Simulation summary

Formula; Case; Functional; Volume [A^3/atom]; experiment
β-W-type Nb3In; -0.5% biaxial strain in the (110) plane; r2SCAN+SOC; 18.7; unstrained Nb3In (Pm-3n): volume = 18.64 Å³/atom (diffraction)